Computed values

1. Al2InP2Sb (P3m1, No. 156): PBEsol formation energy -0.24 eV/atom
2. NbTaC (P3m1, No. 156), 1 + 1 superlattice: PET-OMat-S (machine-learned potential) Voigt–Reuss–Hill shear modulus 100.6 GPa, E_Hill 261.9 GPa, highest Γ-point phonon frequency of the simulation cell 628.3 1/cm, Poisson's ratio (Voigt–Reuss–Hill average) 0.301, speed of sound (longitudinal, polycrystalline) 5.624 km/s, transverse elastic wave velocity in the polycrystal 2.998 km/s
3. TiSiC2 (P-4m2, No. 115): PBEsol ρ 3.556 g/cm3, average nearest-neighbor distance ⟨dNN⟩ 1.939 Å, unit-cell edge length a 3.182 Å, unit cell dimension c 4.612 Å, Ti-site bond length averaged over the 4 nearest neighbours 2.020 Å
4. AlH3 (R-3c): PBEsol mean atomic volume 8.0 Å³ per atom [measured: AlH3 (Pnnm): volume 9.52 Å³/atom (293 K, diffraction)]
5. AlCuAu (F-43m, No. 216): SevenNet-0 (machine-learned potential) (remark: without LO-TO splitting) highest optical phonon frequency at Γ 231 1/cm
6. Mo2NbW (P2/m, No. 10): MACE-MPA-0 (machine-learned potential) mean atomic volume 16.4 Å³ per atom
7. Sc2InN3 (I4/mmm), +1.5% biaxial strain in the (001) plane, other dimensions held: r²SCAN+rVV10 electron band mass 0.35 m_e
8. TiZrVN3 (I4mm, No. 107): PBEsol B0 279 GPa
9. 2H-SiC (P63mc), at 2 GPa: GW (G0W0 from PBE) theoretical direct gap Eg,dir 5.017 eV [measured: SiC (3C, F-43m) at ambient pressure: smallest direct gap 6.0 eV (298 K)]
10. AuCu3-type Pd3Sc: PBEsol ρ 9.875 g/cm3, average nearest-neighbor distance ⟨dNN⟩ 2.787 Å, unit-cell edge length a 3.942 Å, Sc-site bond length averaged over the 12 nearest neighbours 2.787 Å [measured: a = 3.982 Å (diffraction)]
11. MgSr3O4 (Pm-3m, No. 221): rigid-ion Morse (force field) B0 84 GPa
12. fcc lead: PBEsol mean atomic volume 30.0 Å³ per atom [measured: volume 30.33 Å³/atom (diffraction)]
13. LiKSe (P4/nmm, No. 129), +0.75% biaxial strain in the (110) plane: PBEsol lowest Γ-point phonon frequency excluding acoustic modes (imaginary reported as negative) 90.38 1/cm, average lattice thermal conductivity at 300 K 3.403 W/mK, κph(300 K) perpendicular to the c axis 4.125 W/mK, lattice contribution to the c-axis thermal conductivity at 300 K 1.959 W/mK, Tr(κL)/3 at 300 K with zero isotopic mass variance 3.588 W/mK
14. Zr2VN3 (P-3m1, No. 164): PBEsol (remark: doubtful) ρ0λ within the basal plane 7.916 10⁻¹⁶ Ω m², c-axis resistivity–mean free path product 9.180 10⁻¹⁶ Ω m², Poisson's ratio (Voigt–Reuss–Hill average) 0.264, speed of sound (longitudinal, polycrystalline) 8.286 km/s, transverse elastic wave velocity in the polycrystal 4.695 km/s, Debye temperature from elastic constants 706.1 K
15. In2NP (P3m1, No. 156): PBEsol (remark: without LO-TO splitting) highest optical phonon frequency at Γ 486 1/cm
16. MoTa (P4/nmm, No. 129), 4 + 4 superlattice: PBE mean atomic volume 17.0 Å³ per atom
17. CdLaGe (P63mc, No. 186): r²SCAN formation energy -0.64 eV/atom
18. InB3N4 (P-43m, No. 215), +1.5% biaxial strain in the (001) plane, other dimensions held: PBEsol average nearest-neighbor distance ⟨dNN⟩ 1.718 Å, smallest first-neighbour distance of indium 1.979 Å, d_max from In to its first coordination shell 1.979 Å
19. CuAgSi (P63/mmc, No. 194): PBEsol mean atomic volume 14.3 Å³ per atom
20. NbN (Fm-3m): SevenNet-l3i5 (machine-learned potential) formation energy -0.90 eV/atom [measured: NbN (phase not stated): formation enthalpy -235.1 kJ/mol (298 K)]
21. sederholmite (nickel selenide): r²SCAN phonon contribution to the basal-plane electrical resistivity at 300 K 38.59 μΩ·cm, phonon-limited electrical resistivity ρc at 300 K 22.40 μΩ·cm, EPC constant λ 0.798, electron mean free path at 300 K 3.806 nm
22. Li2CuSb (F-43m): PBE0 theoretical bandgap energy 1.45 eV
23. half-Heusler lithium zinc phosphide, at 8 GPa: PBEsol hole eff. mass (directional harmonic avg.) 0.227 m_e
24. ordered AlP0.5As0.5 (R3m, No. 160): PBEsol electron band mass 0.31 m_e
25. cubic barium stannate (Pm-3m, No. 221), at 10 GPa: PBE electron band mass 0.18 m_e [measured: BaSnO3 (cubic perovskite, Pm-3m): electron mass 0.19 m_e (film, 1.6e+19 carriers per cm³, n-type doped)]
26. body-centered cubic vanadium, at 12 GPa: LDA B0 252 GPa [measured: V (Im-3m) at ambient pressure: bulk modulus 158 GPa]
27. ordered Sc0.5Al0.5N (P4/mmm, No. 123): PBE (remark: doubtful: it includes the strain energy of another functional's geometry) mixing enthalpy with respect to Fm-3m ScN and Fm-3m AlN 173.4 meV atom⁻¹
28. MgZnSe2 (P3m1), +2% biaxial strain in the (0001) plane: PBEsol+D3 hole eff. mass (directional harmonic avg.) 0.346 m_e, energy relative to the unstrained structure 5.275 meV atom⁻¹, average in-plane stress (tensile positive) 1.750 GPa
29. w-BN (P63mc): PET-OMAD-S (machine-learned potential) average lattice thermal conductivity at 300 K 671.2 W/mK, κph(300 K) perpendicular to the c axis 690.6 W/mK, lattice contribution to the c-axis thermal conductivity at 300 K 632.3 W/mK, Tr(κL)/3 at 300 K with zero isotopic mass variance 1177 W/mK [measured: BN (P63/mmc): thermal conductivity 420 W/(m K) (in the basal plane, 295 K, time-domain thermoreflectance), thermal conductivity 4.8 W/(m K) (along c, 295 K, time-domain thermoreflectance); BN (cubic, F-43m): thermal conductivity 6 W/(cm K) (300 K)]
30. In2SnNi3 (P-6m2, No. 187): MACE-MPA-0 (machine-learned potential) Voigt–Reuss–Hill shear modulus 48.68 GPa, E_Hill 124.7 GPa, single-crystal elastic constant C11 159.9 GPa, single-crystal elastic constant C12 71.81 GPa, single-crystal elastic constant C13 48.44 GPa, single-crystal elastic constant C33 196.4 GPa
31. K (Fm-3m): r²SCAN D(E) averaged from about 0.2 eV below to about 0.2 eV above EF 0.705 states/eV per atom, mean carrier speed at the Fermi energy 8.769 10⁵ m/s
32. AlTa (P4/mmm, No. 123): PBEsol ρ0λ within the basal plane 15.63 10⁻¹⁶ Ω m², c-axis resistivity–mean free path product 9.011 10⁻¹⁶ Ω m²